Computed values

We ran r²SCAN on CHfNZr [R3m, rhombohedral] and found that its formation energy is -1.57 eV per atom. We ran PBE on Mn2Cu3 [C2/m] and found that its magnetic moment is 1.34 μB per atom. We ran optB88-vdW on the (11-20) surface of GaAl4As4Sb [R3m] (4.1 Å film) and found that its computed smallest direct gap is 1.981 eV. We ran PBE on a slab model of the (010) surface of GePt (about 7 Å thick, with palladium in place of the outermost platinum) and found that its density of states within about 0.2 eV of the Fermi level is 0.409 states/eV per atom. When a Na_Ag center in delafossite AgLuO2 (1-in-7 replacement) is calculated with HSE06@PBE, the computed widest gap near the Fermi level is 3.678 eV and the computed gap between filled and empty levels is 3.678 eV. When TiTaO4 [Cmmm] is calculated with PBE, the magnetic moment is 0.12 μB per atom. We ran r2SCAN+rVV10 on the In2PSb(11-20) surface [P3m1, trigonal] (8.7 Å thick film) and found that its electron affinity is 3.79 eV. When the (0001) surface of β-MoSi2 [P6222] (11.0 Å film) is calculated with HSE06, the work function is 3.97 eV. When MoSi2 (I4/mmm) is measured, the work function is 4.73 eV. When Hf substituting for Zr in ZrOs2 [P63/mmc] (1 in 12) is calculated with r²SCAN, the density of states within about 0.4 eV of the Fermi level is 0.851 states/eV per atom. When the InN4Sc3(010) surface [P21/m, monoclinic] (4.9 Å thick film) is calculated with PBE, the surface energy is 2.45 J/m². We ran HSE06@PBE on a sheet of 3R-MoS2 [R3m] (3 layers) (remark: doubtful) and found that its electron affinity is 3.83 eV. Experiment gives MoS2 (P63/mmc) an electron affinity of 4 eV. We ran PET-OMat-S (machine-learned potential) on a neutral Sc-on-In antisite in YScInN3 [Imm2] (30-atom cell, from the pure elements) and found that its formation energy is -4.36 eV. When the O4TiZr(100) surface [Pmn21, orthorhombic] (3.9 Å thick film) is calculated with MACE-MPA-0 (machine-learned potential), the surface energy is 0.44 J/m². When vanadium at the tungsten position in NbSe4W [P-6m2, hexagonal] (1-in-4 replacement) is calculated with rVV10, the substitution energy is -0.34 eV. We ran r2SCAN+rVV10 on L10 NiPt [P4/mmm, tetragonal] and found that its magnetic moment is 0.64 μB per atom. When NiPt (disordered, Fm-3m) is measured, the saturation moment per atom is 0.25 μB (disordered, vibrating sample magnetometer). We ran PBEsol on FeB-type NiY [Pnma, orthorhombic] and found that its lattice constant a is 7.045 Å, its lattice constant b is 4.068 Å, its lattice constant c is 5.395 Å, its density is 6.341 g/cm³, its mean distance to the nearest neighbour is 2.656 Å and its shortest distance between two atoms is 2.478 Å. Experiment gives it a = 7.12 Å (single crystal, single-crystal rotation and Weissenberg X-ray photographs, on the paper's own axes). We ran rev-vdW-DF2 on CoFe3 [P4/mmm, tetragonal] and found that its density of states within about 0.4 eV of the Fermi level is 0.741 states/eV per atom, its spin polarisation near the Fermi level is -5.36 % and its largest spin moment on one atom is 2.529 μB. When zinc-blende GaSb is calculated with PBE, the formation energy is -0.16 eV per atom. In the lab, it shows a formation enthalpy of -0.217 eV per atom. We ran AM05 on a free-standing 2D crystal of GaTe and found that its electron affinity is 3.61 eV. When HfO8TiVW [P2, monoclinic] is calculated with PBEsol, the magnetic moment is 0.23 μB per atom. We ran HSE06@PBE on a free-standing 2D crystal of InS [P63/mmc, hexagonal] (1L) and found that its computed band gap is 2.63 eV. In the lab, bulk InS (Pnnm) shows a band gap of 1.9 eV (single crystal, 300 K, optical measurements). We ran HSE06@PBE on the AlAs3Ga2(11-20) surface [P3m1, trigonal] (4.0 Å thick film) and found that its electron affinity is 3.37 eV. We ran LDA on LiN3Si2 [Cmc21, orthorhombic] and found that its lattice constant a is 9.168 Å, its lattice constant b is 5.250 Å, its lattice constant c is 4.753 Å, its density is 3.053 g/cm³, its mean distance to the nearest neighbour is 1.761 Å and its shortest distance between two atoms is 1.678 Å. When LiN3Si2 (Cmc21) is measured, a = 9.213, b = 5.298, c = 4.78 Å (293 K, powder XRD, on the paper's own axes). When the As2CaCoNi(100) surface [I-4m2, tetragonal] (6.0 Å thick film) is calculated with PBEsol, the mean distance to the nearest neighbour is 2.395 Å, the distance between the film's outermost nuclei is 4.418 Å and the shortest distance between two atoms is 2.210 Å.